1. orthorhombic SnGeSi2O8 (space group Cmmm): r2SCAN mean atomic volume 9.2 Å3/atom
2. monoclinic ordered In0.5Ga0.5Sb (space group Cm): r2SCAN+D4 mean atomic volume 31.6 Å3/atom
3. trigonal InGa2P3 (space group P3m1): PET-MAD-S 1.6+D3(BJ) (machine-learned potential) mean atomic volume 21.7 Å3/atom
4. triclinic RbLi2BiBr3Cl3 (space group P1), +0.5% (100) biaxial strain: r2SCAN mean atomic volume 32.5 Å3/atom
5. tetragonal CaMg2NP (space group P4/mmm): PBEsol mean atomic volume 16.3 Å3/atom
6. SbSBr (space group C2/m), at 2 GPa: r2SCAN+rVV10 mean atomic volume 25.3 Å3/atom; vs experimental value: SbSBr (Pnma) at ambient pressure: volume = 26.01 Å³/atom (diffraction)
7. monoclinic Ag2Sc2S3Se (space group C2), -2% (001) biaxial strain: PBEsol mean atomic volume 23.8 Å3/atom
8. tetragonal MgCu2SnTe4 (space group I-42m): PET-OMat-S (machine-learned potential) mean atomic volume 30.7 Å3/atom
9. monoclinic Co2SbAsS2 (space group P21), +3% axial strain in the [001] direction: LDA mean atomic volume 15.0 Å3/atom
10. tetragonal Rb2ZnCl4 (rubidium zinc chloride) (space group I4/mmm): LDA mean atomic volume 25.8 Å3/atom; vs experimental value: Rb2ZnCl4 (Pnma): volume = 29.95 Å³/atom (diffraction)
11. orthorhombic InS (space group Pnnm): PET-MAD-S 1.6 (machine-learned potential) mean atomic volume 24.7 Å3/atom; vs experimental value: volume = 23.29 Å³/atom (diffraction)
12. SrMgNH (space group R3m): r2SCAN mean atomic volume 15.3 Å3/atom